Simulation summary

In the lab, VC (Fm-3m) at ambient pressure shows a volume of 9.14 Å³/atom (diffraction).
Task: estimate the PET-MAD-S 1.6 (machine-learned potential) result for cubic VC (at 20 GPa).
Answer: volume 8.3 Å³/atom

Task: estimate the r²SCAN result for hafnium vanadium nitride (HfVN2) (P4/mmm, no. 123) (under uniaxial strain of -1.2% in the [100] direction) (remark: not the ground state).
Answer: N(E) within ~0.2 eV of E_F 0.329 states/eV per atom, average Fermi velocity 4.935 10⁵ m/s, degree of spin polarisation around E_F 41.17 % and largest on-site spin moment 1.863 Bohr magnetons